First-principles data

We ran r2SCAN+rVV10 on YAlO3 (Pmc21) and found that its volume is 10.8 Å³ per atom. When YAlO3 (P63/mmc) is measured, the volume is 12.34 Å³/atom (diffraction).
We ran GGA-PBEsol on CsRb2KH4 (P4/mmm) and found that its volume is 26.6 Å³ per atom.
When InGa3P3Sb (P3m1) (external pressure of 2 GPa) is calculated with r2SCAN+rVV10+SOC, the volume is 22.8 Å³ per atom.
When BaSrZn2SiAl (P3m1) is calculated with vdW-DF2, the volume is 28.9 Å³ per atom.
When CuAgCdGeS2Te2 (C2) is calculated with GGA-PBEsol, the volume is 24.8 Å³ per atom.
We ran r2SCAN meta-GGA on BaPtGa3 (I4mm) and found that its volume is 21.8 Å³ per atom.
When LiCa2PSe (P4/mmm) (-3% biaxial strain in the (001) plane) is calculated with PET-OMat-S (machine-learned potential), the volume is 25.0 Å³ per atom.
When ZrRuPtZn (Pmmm) is calculated with r2SCAN meta-GGA, the volume is 15.6 Å³ per atom.
When NaLuO2 (P63/mmc) (-2% uniaxial strain along [1-100]) is calculated with GGA-PBEsol, the volume is 13.0 Å³ per atom.
When AgHg2GaTe4 (I-42m) is calculated with SG4, the volume is 32.1 Å³ per atom.
When HfVPd2Si4 (P4/mmm) is calculated with PET-MAD-S 1.6 (machine-learned potential), the volume is 14.1 Å³ per atom.
We ran r2SCAN meta-GGA on NbTaC2 (R-3m) and found that its volume is 11.2 Å³ per atom.
We ran r2SCAN meta-GGA on NbCo2Zn (Fm-3m) (under biaxial strain of +1.2% in the (001) plane) and found that its volume is 12.9 Å³ per atom.
We ran HSE06 hybrid DFT on Ba2CdF6 (P-3m1) and found that its volume is 16.2 Å³ per atom.
When LaSbS2F2 (Pmn21) (+2.25% biaxial strain in the (001) plane) is calculated with PET-OMAD-S (machine-learned potential), the volume is 18.9 Å³ per atom.
When BeO (P42/mnm) (+3% biaxial strain in the (110) plane) is calculated with MACE-MPA-0 (machine-learned potential), the volume is 7.5 Å³ per atom. As measured, unstrained BeO (P42/mnm) has a volume of 6.97 Å³/atom (diffraction).